Formula & Space group & System & Functional & Remark & Result & observed \\
\hline
Fe$_{3}$MoGe$_{4}$ & R3 & - & MACE-MPA-0 (machine-learned potential) & - & lowest ω$_{opt}$(Γ) (< 0 if imaginary) 90.10 cm-1 & - \\
In3PAsSb & P3m1 & - & PET-MAD-S 1.6 (machine-learned potential) & - & average volume per atom 29.5 Å³ per atom & - \\
Re2SSe3 & P3m1 & - & PBE+D3(BJ) & - & average volume per atom 18.4 Å³ per atom & - \\
Ir$_{2}$CoSi$_{6}$ & P$\bar{3}$m1 & - & rSCAN & - & theoretical band-gap energy 0.00 eV & - \\
Au$_{2}$MgSiS$_{4}$ & Pmn2$_{1}$ & - & r²SCAN+D4 & doubtful & reciprocal of the direction-averaged inverse hole effective mass 0.688 m_0 & - \\
Mo$_{12}$Pt$_2$AgAl & P2/m & - & DFT (PBE) & - & minimum first-shell distance around Al 2.759 Å; distance from Al to its farthest first-shell neighbor 2.791 Å & - \\
Nb$_{2}$SnBaO$_{6}$ & P4/mmm & on the lattice of PbSnNb2O6 & DFT (PBEsol) & - & density of electronic states g(E) within roughly 0.2 eV on either side of the Fermi level 0.298 states/eV per atom & - \\
GeVCSn & P3m1 & on the lattice of GeSiCSn & LAK & - & density of electronic states g(E) within roughly 0.2 eV on either side of the Fermi level 0.331 states/eV per atom; spin polarisation near the Fermi level 72.48 %; largest on-site spin moment 1.466 Bohr magnetons & - \\
SnCa$_{2}$TeO$_{6}$ & C2/m & +0.5% biaxial strain in the (001) plane & SevenNet-l3i5 (machine-learned potential) & - & average volume per atom 13.8 Å³ per atom & - \\
CsPbI3 & Pm-3m & on the lattice of CsPbBr3 & PBE+D3 & - & conduction-band effective mass 0.07 m_0 & - \\
Ni$_{2}$Pt & P2$_{1}$/m & no spin & DFT (PBE) & - & density of electronic states g(E) within roughly 0.2 eV on either side of the Fermi level 2.542 states/eV per atom; total energy minus that of the run with ferromagnetic starting moments 54.90 meV per Ni atom & - \\
beta-germanium nitride & P6$_{3}$/m & - & DFT (PBEsol) & - & average volume per atom 12.6 Å³ per atom & - \\
SrAl4O7 & C2/c & -3.6% uniaxial strain along [100] & DFT (PBEsol) & - & strain energy 7.434 meV atom⁻¹; σ$_{uniaxial}$ (tensile > 0) -4.807 GPa & - \\
CuCo$_{11}$O$_{16}$ & P2/m & - & DFT (r2SCAN) & - & largest on-site spin moment 2.620 Bohr magnetons & - \\
manganese(II) bromide & C2/m & - & rev-vdW-DF2 & - & lattice parameter along the a axis 6.626 Å; b lattice parameter 3.822 Å; cell length c 6.209 Å; mass per unit volume 4.536 g/cm3; mean distance to the closest neighbouring atom 2.673 Å; angle β between the conventional lattice vectors a and c 90.22 ° & MnBr2 (hexagonal, P-3m1): density = 4.38 g/cm³ \\
Al$_{4}$P$_{3}$As & Cm & - & DFT (PBEsol) & - & average volume per atom 21.0 Å³ per atom & - \\
LiAlNb2O6 & Pmm2 & - & MACE-MPA-0 (machine-learned potential) & - & E$_{form}$ -2.51 eV/atom & - \\
PbGeBr$_{6}$ & P312 & - & SevenNet-l3i5+D3(BJ) (machine-learned potential) & - & bulk modulus B 11 GPa & - \\
SnSiO$_{4}$ & Cmmm & -4.5% biaxial strain in the (100) plane & DFT (PBEsol) & - & average volume per atom 9.3 Å³ per atom & - \\
CdCl2 & P-3m1 & - & HSE06@PBE & - & theoretical minimum direct energy gap 4.894 eV & CdCl2 (R-3m): band gap = 6.4 eV (single crystal, near-normal-incidence reflectance) \\
SnHfS$_{2}$Se$_{2}$ & - & 2D sheet & DFT (PBE) & doubtful & WF 6.27 eV & - \\
Ca2TiSiO6 & P4/mmm & -0.5% uniaxial strain along [110] & DFT (PBEsol) & - & strain energy 0.303 meV atom⁻¹; σ$_{uniaxial}$ (tensile > 0) -1.632 GPa & - \\
TiSi$_{2}$O$_{6}$ & C2 & - & DFT (r2SCAN) & - & mass per unit volume 2.574 g/cm3; mean distance to the closest neighbouring atom 1.640 Å; lattice parameter along the a axis 9.331 Å; b lattice parameter 4.910 Å; cell length c 5.636 Å; angle β between the conventional lattice vectors a and c 91.10 ° & - \\
Re2OsB2 & P4/mbm & - & DFT (r2SCAN) & - & mass per unit volume 17.66 g/cm3; mean distance to the closest neighbouring atom 2.140 Å; lattice parameter along the a axis 5.460 Å; cell length c 3.686 Å; average distance from the Os site to its 4 nearest neighbors 2.185 Å & - \\
Sn$_{3}$Pb$_{2}$BaO$_{9}$ & P4/mmm & +2% biaxial strain in the (001) plane & DFT (PBE) & - & average in-plane stress (σ$_{xx}$ + σ$_{yy}$)/2 (tensile > 0) 5.122 GPa & - \\
VMn$_{2}$BiO$_{7}$ & Cm & -2% biaxial strain in the (001) plane & DFT (PBE) & - & average volume per atom 12.3 Å³ per atom & - \\
GeZrO$_{3}$ & I4/m & at 0.5 GPa & revTPSS & - & theoretical minimum direct energy gap 2.112 eV & - \\
In$_{2}$B$_{3}$As$_{2}$Sb$_{3}$ & Cm & - & DFT (PBEsol) & - & average distance from the B site to its 4 nearest neighbors 2.158 Å & - \\
diiron phosphide & P4/nmm & - & DFT (PBEsol) & - & magnetic moment 0.90 μB per atom & Fe2P (hexagonal Fe2P type, P-62m): saturation moment per atom = 0.9567 μB (magnetisation) \\
VNb$_{2}$Hf$_{2}$C$_{5}$ & R3m & - & DFT (PBE) & doubtful: it includes the strain energy of another functional's geometry & E$_{form}$ -0.70 eV/atom & - \\
Mg4S2SeTe & Imma & Imma order with 62% unlike pairs & PET-OMat-S (machine-learned potential) & - & G$_{Hill}$ 39.99 GPa; Young's modulus (Voigt–Reuss–Hill average) 98.27 GPa; maximum zone-centre phonon frequency ω$_{max}$ of the modelled cell 337.8 cm-1; ΔE relative to the Cmmm configuration -19.67 meV atom⁻¹ & - \\
BiSb$_{5}$Te$_{9}$ & - & 2D sheet, +1% uniaxial strain along a shortest lattice vector & DFT (PBE) & - & lattice parameter along the a axis 4.372 Å; b lattice parameter 22.48 Å; mean distance to the closest neighbouring atom 3.052 Å; thickness between the outermost atoms 7.463 Å; minimum first-shell distance around Te 2.993 Å; distance from Te to its farthest first-shell neighbor 3.258 Å & - \\